First-principles data

We ran PET-OMat-S (machine-learned potential) on AuPd2Sn (P3m1) and found that its elastic stiffness coefficient c44 is 22.92 GPa, its isotropic Poisson ratio (VRH) is 0.459, its speed of sound (longitudinal, polycrystalline) is 2.973 km/s, its transverse wave speed cT in a polycrystalline solid is 0.819 km/s and its θD from the mean sound velocity is 105.0 K. When LiTaIrAl (F-43m) is calculated with DFT (PBEsol), the elastic stiffness coefficient c44 is 145.6 GPa, the isotropic Poisson ratio (VRH) is 0.266, the speed of sound (longitudinal, polycrystalline) is 5.301 km/s, the transverse wave speed cT in a polycrystalline solid is 2.995 km/s and the θD from the mean sound velocity is 409.2 K. When Mg6IrPd2 (P-3m1) is calculated with PET-OMAD-S (machine-learned potential), the elastic stiffness coefficient c44 is 18.62 GPa, the isotropic Poisson ratio (VRH) is 0.333, the speed of sound (longitudinal, polycrystalline) is 4.215 km/s, the transverse wave speed cT in a polycrystalline solid is 2.109 km/s and the θD from the mean sound velocity is 273.7 K. When Ag2ZnSnS4 (I-42m) is calculated with DFT (PBEsol), the elastic stiffness coefficient c44 is 26.15 GPa, the isotropic Poisson ratio (VRH) is 0.370, the speed of sound (longitudinal, polycrystalline) is 4.306 km/s, the transverse wave speed cT in a polycrystalline solid is 1.957 km/s and the θD from the mean sound velocity is 233.6 K. We ran DFT (PBEsol) on ScAgZn2 (F-43m) and found that its elastic stiffness coefficient c44 is 52.14 GPa, its directionally averaged bare plasma frequency is 5.045 eV, its orientationally averaged ρλ figure of merit is 12.74 10⁻¹⁶ Ω m², its isotropic Poisson ratio (VRH) is 0.366, its speed of sound (longitudinal, polycrystalline) is 4.327 km/s and its transverse wave speed cT in a polycrystalline solid is 1.988 km/s. We ran PET-MAD-S 1.6 (machine-learned potential) on ordered Mg2RhSn0.5Ge0.5 (P-6m2) and found that its elastic stiffness coefficient c44 is 40.39 GPa, its isotropic Poisson ratio (VRH) is 0.306, its speed of sound (longitudinal, polycrystalline) is 5.028 km/s, its transverse wave speed cT in a polycrystalline solid is 2.658 km/s and its θD from the mean sound velocity is 335.9 K. When NaLiHgF6 (P312) is calculated with PET-MAD-S 1.6 (machine-learned potential), the elastic stiffness coefficient c44 is 17.30 GPa, the isotropic Poisson ratio (VRH) is 0.319, the speed of sound (longitudinal, polycrystalline) is 3.279 km/s, the transverse wave speed cT in a polycrystalline solid is 1.690 km/s and the θD from the mean sound velocity is 237.6 K. We ran DFT (PBEsol) on LiScSeTe (P3m1) and found that its elastic stiffness coefficient c44 is -0.16 GPa, its GH is 7.80 GPa, its Young's modulus (Voigt–Reuss–Hill average) is 22.01 GPa and its isotropic Poisson ratio (VRH) is 0.411. When InGa6P7 (R3m) is calculated with PET-OMAD-S (machine-learned potential), the elastic stiffness coefficient c44 is 35.82 GPa, the isotropic Poisson ratio (VRH) is 0.268, the hardness (Vickers, empirical estimate) is 6.287 GPa, the speed of sound (longitudinal, polycrystalline) is 5.546 km/s, the transverse wave speed cT in a polycrystalline solid is 3.123 km/s and the θD from the mean sound velocity is 375.9 K. When W3Mn (Fm-3m) is calculated with hybrid DFT (HSE06), the elastic stiffness coefficient c44 is 105.2 GPa, the highest spin moment of any atom is 3.636 Bohr magnetons, the isotropic Poisson ratio (VRH) is 0.327, the speed of sound (longitudinal, polycrystalline) is 4.701 km/s, the transverse wave speed cT in a polycrystalline solid is 2.382 km/s and the θD from the mean sound velocity is 319.2 K. We ran PET-OMat-S (machine-learned potential) on In5PAsSb3 (R3m) and found that its elastic stiffness coefficient c44 is 17.71 GPa, its isotropic Poisson ratio (VRH) is 0.290, its hardness (Vickers, empirical estimate) is 3.074 GPa, its speed of sound (longitudinal, polycrystalline) is 3.624 km/s, its transverse wave speed cT in a polycrystalline solid is 1.970 km/s and its θD from the mean sound velocity is 203.8 K. We ran PET-OMat-S (machine-learned potential) on Hf2TaVC4 (I4/mmm) and found that its elastic stiffness coefficient c44 is 169.9 GPa, its isotropic Poisson ratio (VRH) is 0.203, its speed of sound (longitudinal, polycrystalline) is 6.572 km/s, its transverse wave speed cT in a polycrystalline solid is 4.011 km/s and its θD from the mean sound velocity is 585.9 K. Experimentally, AgGaTe2 (I-42d) has a longitudinal speed of sound of 2.99 km/s and a Debye temperature of 212 K (chalcopyrite). We ran DFT (PBEsol) on chalcopyrite AgGaTe2 and found that its elastic stiffness coefficient c44 is 24.33 GPa, its ω_max(Γ) of the simulation cell is 200.7 cm⁻¹, its isotropic Poisson ratio (VRH) is 0.336, its speed of sound (longitudinal, polycrystalline) is 3.490 km/s, its transverse wave speed cT in a polycrystalline solid is 1.735 km/s and its θD from the mean sound velocity is 186.9 K. We ran PET-OMAD-S (machine-learned potential) on Pb2BiI (R-3m) and found that its elastic stiffness coefficient c44 is 21.95 GPa, its isotropic Poisson ratio (VRH) is 0.330, its speed of sound (longitudinal, polycrystalline) is 2.281 km/s, its transverse wave speed cT in a polycrystalline solid is 1.148 km/s and its θD from the mean sound velocity is 116.4 K. When MnRh2Al3 (P4/mmm) is calculated with hybrid DFT (HSE06) (remark: doubtful), the elastic stiffness coefficient c44 is 112.8 GPa, the isotropic Poisson ratio (VRH) is 0.227, the speed of sound (longitudinal, polycrystalline) is 6.242 km/s, the transverse wave speed cT in a polycrystalline solid is 3.708 km/s and the θD from the mean sound velocity is 511.4 K. We ran PET-MAD-S 1.6 (machine-learned potential) on Cd5ZnS5Se (P3m1) and found that its elastic stiffness coefficient c44 is 14.10 GPa, its isotropic Poisson ratio (VRH) is 0.372, its speed of sound (longitudinal, polycrystalline) is 4.158 km/s, its transverse wave speed cT in a polycrystalline solid is 1.875 km/s and its θD from the mean sound velocity is 215.6 K. When Hf4CuC2S (P-6m2) is calculated with MACE-MPA-0 (machine-learned potential) (remark: doubtful: the cell is unstable against strain in DFT), the elastic stiffness coefficient c44 is 17.34 GPa and the isotropic Poisson ratio (VRH) is 0.346. We ran PET-OMAD-S (machine-learned potential) on ordered CaS0.8Se0.2 (I4/mmm) and found that its elastic stiffness coefficient c44 is 31.00 GPa, its isotropic Poisson ratio (VRH) is 0.229, its speed of sound (longitudinal, polycrystalline) is 6.108 km/s, its transverse wave speed cT in a polycrystalline solid is 3.621 km/s and its θD from the mean sound velocity is 420.4 K. When Ta5Fe (P4/mmm) is calculated with EAM (force field), the elastic stiffness coefficient c44 is 77.07 GPa, the isotropic Poisson ratio (VRH) is 0.345, the speed of sound (longitudinal, polycrystalline) is 3.977 km/s, the transverse wave speed cT in a polycrystalline solid is 1.933 km/s and the θD from the mean sound velocity is 253.2 K. When KNaSbH (P3m1) is calculated with MACE-MPA-0 (machine-learned potential), the elastic stiffness coefficient c44 is 4.21 GPa, the isotropic Poisson ratio (VRH) is 0.320, the speed of sound (longitudinal, polycrystalline) is 3.254 km/s, the transverse wave speed cT in a polycrystalline solid is 1.675 km/s and the θD from the mean sound velocity is 181.2 K. When MgGeN2 (P3m1) is calculated with PET-OMAD-S (machine-learned potential), the elastic stiffness coefficient c44 is 48.55 GPa, the isotropic Poisson ratio (VRH) is 0.294, the speed of sound (longitudinal, polycrystalline) is 7.176 km/s, the transverse wave speed cT in a polycrystalline solid is 3.876 km/s and the θD from the mean sound velocity is 562.8 K. In experiments on CdSiP2 (I-42d), the Debye temperature is 282 K (chalcopyrite). We ran DFT (r2SCAN) on CdSiP2 (I-42d) and found that its elastic stiffness coefficient c44 is 58.59 GPa, its ω_max(Γ) of the simulation cell is 478.5 cm⁻¹, its isotropic Poisson ratio (VRH) is 0.281, its speed of sound (longitudinal, polycrystalline) is 5.971 km/s, its transverse wave speed cT in a polycrystalline solid is 3.295 km/s and its θD from the mean sound velocity is 394.9 K. When CuSnBiTe (R3m) is calculated with PET-MAD-S 1.6 (machine-learned potential), the elastic stiffness coefficient c44 is 11.29 GPa, the isotropic Poisson ratio (VRH) is 0.325, the speed of sound (longitudinal, polycrystalline) is 3.034 km/s, the transverse wave speed cT in a polycrystalline solid is 1.546 km/s and the θD from the mean sound velocity is 163.1 K. When Au3Al2 (I4/mmm) is calculated with PET-OMAD-S (machine-learned potential), the elastic stiffness coefficient c44 is 32.29 GPa and the isotropic Poisson ratio (VRH) is 0.415.